Simulation summary

crystal & space group & case & theory & remark & result & experimental value \\
\hline
pre-perovskite PTO & I4/m & under an applied pressure of 5 GPa & DFT (PBEsol) & - & calculated band-gap energy 2.03 eV & - \\
Mo$_2$WTaC$_4$ & P3m1 & under an applied pressure of 4.5 GPa & LAK & - & density of electronic states g(E) within roughly 0.2 eV on either side of the Fermi level 0.312 states/eV per atom & - \\
Sc5Pt4Hg & P4/mmm & - & MACE-MPA-0 (machine-learned potential) & without LO-TO splitting & highest optical phonon frequency at Γ 247 cm^-1 & - \\
C14 Co$_2$Ta & P6$_3$/mmc & biaxially strained by -1% in the (0001) plane & DFT (r2SCAN) & - & a 4.664 Å; cell parameter along the c axis 7.764 Å; crystal density 13.57 g cm⁻³; average nearest-neighbour interatomic distance 2.465 Å; minimum distance from Co to its nearest neighbors 2.323 Å; distance from Co to its farthest first-shell neighbor 2.365 Å & unstrained Co2Ta (C14, P63/mmc): a = 4.838, c = 7.835 Å; unstrained Co2Ta (α, MgZn2 type, P63/mmc): density 12.73 g/cm³ (X-ray density, X-ray diffraction) \\
GaFe$_6$Ge & P$\bar{6}$m2 & biaxially strained by -3% in the (0001) plane & DFT (PBEsol) & doubtful: two programs disagree under PBEsol & optical constant k at λ = 589 nm 4.001; optical constant k at λ = 193 nm 2.107 & - \\
Sc4Ru & I4/m & - & DFT (PBEsol) & - & calculated band-gap energy 0.00 eV & - \\
InNi$_2$Ti & P4/mmm & - & hybrid DFT (HSE06) & - & calculated band-gap energy 0.00 eV & - \\
Au$_3$La$_3$AsP$_2$H$_3$ & R3 & - & SCAN & - & effective mass of electrons 0.49 mₑ & - \\
Tm$_{3}$PbSi & Pm$\bar{3}$m & - & PET-OMat-S (machine-learned potential) & - & atomic volume 29.3 A^3/atom & - \\
TiPb$_2$SiO$_6$ & P4/mmm & - & MACE-MPA-0 (machine-learned potential) & without LO-TO splitting & highest optical phonon frequency at Γ 687 cm^-1 & - \\
ZrNb3Co & R3m & - & PET-OMat-S (machine-learned potential) & - & single-crystal elastic constant C44 44.11 GPa; VRH Poisson's ratio 0.378; longitudinal sound speed in the polycrystalline material 4.955 km/s; aggregate shear-wave velocity V$_S$ 2.194 km/s; Θ$_D$ (elastic) 284.7 K & - \\
xenon & P6$_3$/mmc & - & evGW0@PBEsol & - & calculated direct band gap 9.889 eV & Xe (Fm-3m): band gap 9.3 eV (exciton series limit in absorption and reflection) \\
GaIn$_2$P$_2$As & Immm & under an applied pressure of 20 GPa & DFT (PBEsol) & - & density of electronic states g(E) within roughly 0.2 eV on either side of the Fermi level 0.421 states/eV per atom & - \\
Pt$_2$MnZr & Pmmm & biaxially strained by +1% in the (001) plane & PBEsol+DMFT & not the ground state & max. long-lived d moment (PM state) 3.055 μ_B; maximum instantaneous local moment of a d shell 3.329 μ_B & - \\
C$_{22}$H$_{16}$N$_2$ & P2$_1$/c & under an applied pressure of 2 GPa & r2SCAN+D3(BJ) & - & atomic volume 8.7 A^3/atom & C22H16N2 (P21/c) at ambient pressure: volume 10.29 Å³/atom (120 K, diffraction) \\
Al$_2$NO & R$\bar{3}$m & - & DFT (r2SCAN) & - & atomic volume 9.4 A^3/atom & - \\
rhombohedral arsenic & - & biaxially strained by +1.2% in the (0001) plane & PBEsol+D3(BJ) & - & atomic volume 20.1 A^3/atom & unstrained As (R-3m): volume 21.53 Å³/atom (diffraction) \\
GaB$_2$NSb$_2$ & P3m1 & - & HISS & - & bulk modulus 121 GPa & - \\
BiInAu$_3$ & P3m1 & biaxially strained by +3% in the (0001) plane & DFT (r2SCAN) & - & calculated band-gap energy 0.00 eV & - \\
PtAg$_3$Co$_3$Rh & P$\bar{4}$m2 & - & DFT (PBEsol) & - & density of electronic states g(E) within roughly 0.2 eV on either side of the Fermi level 1.155 states/eV per atom; degree of spin polarisation around E$_F$ -66.30 %; maximum site-projected spin moment 1.927 μ_B & - \\
IrTi$_5$ & C2/m & - & DFT (r2SCAN) & - & density of electronic states g(E) within roughly 0.2 eV on either side of the Fermi level 1.344 states/eV per atom & - \\
ZnBe$_3$S$_3$Te & Pm & - & DFT (r2SCAN) & - & Be-site bond distance averaged over the first neighbor shell 2.201 Å & - \\
Bi$_5$Ta$_3$In & P6/mmm & biaxially strained by -2% in the (10$\bar{1}$0) plane & DFT (r2SCAN) & - & density of electronic states g(E) within roughly 0.2 eV on either side of the Fermi level 0.495 states/eV per atom; ΔE vs. the undeformed cell 6.493 meV per atom; ⟨σ$_∥$⟩ (tension positive) -1.879 GPa & - \\
YAlO2S & P4mm & -3.6% biaxial strain in the (001) plane & hybrid DFT (HSE06) & - & atomic volume 13.8 A^3/atom & - \\
Zr$_3$Cd$_2$O$_8$ & C2/m & - & DFT (LDA) & - & calculated band-gap energy 3.10 eV & - \\
Ga$_2$Si$_2$O$_7$ & C2/m & -1.2% [001] uniaxial strain & hybrid DFT (HSE06) & - & calculated band-gap energy 5.69 eV & - \\
AgGdMg$_2$ & I4/mmm & - & DFT (r2SCAN) & - & aggregate shear-wave velocity V$_S$ 1.844 km/s; Θ$_D$ (elastic) 219.5 K & - \\
Ti4RuAu & P4/mmm & +2.4% uniaxial strain along [001] & DFT (PBEsol) & - & optical reflectivity at a wavelength of 589 nm 61.33 %; 589 nm refractive index 3.690; optical constant k at λ = 589 nm 4.021; 193 nm refractive index 1.146; optical constant k at λ = 193 nm 2.402 & - \\
CoTi$_2$Si$_2$ & P4/mbm & - & SevenNet-0 (machine-learned potential) & - & bulk modulus 163 GPa & - \\
CoFe$_{14}$Mn & Cmmm & +1% [100] uniaxial strain & DFT (PBEsol) & - & distance from Mn to its farthest first-shell neighbor 2.417 Å; mean transverse strain ε$_{trans}$ -0.340 % & - \\
double perovskite UMgBa$_2$O$_6$ & - & biaxially strained by +2% in the (111) plane & PET-OMat-S+D3(BJ) (machine-learned potential) & - & ΔE vs. the undeformed cell 7.830 meV per atom; ⟨σ$_∥$⟩ (tension positive) 4.115 GPa & - \\
IrMn$_4$Ta$_5$ & P4/mmm & - & hybrid DFT (HSE06) & - & calculated band-gap energy 0.00 eV & - \\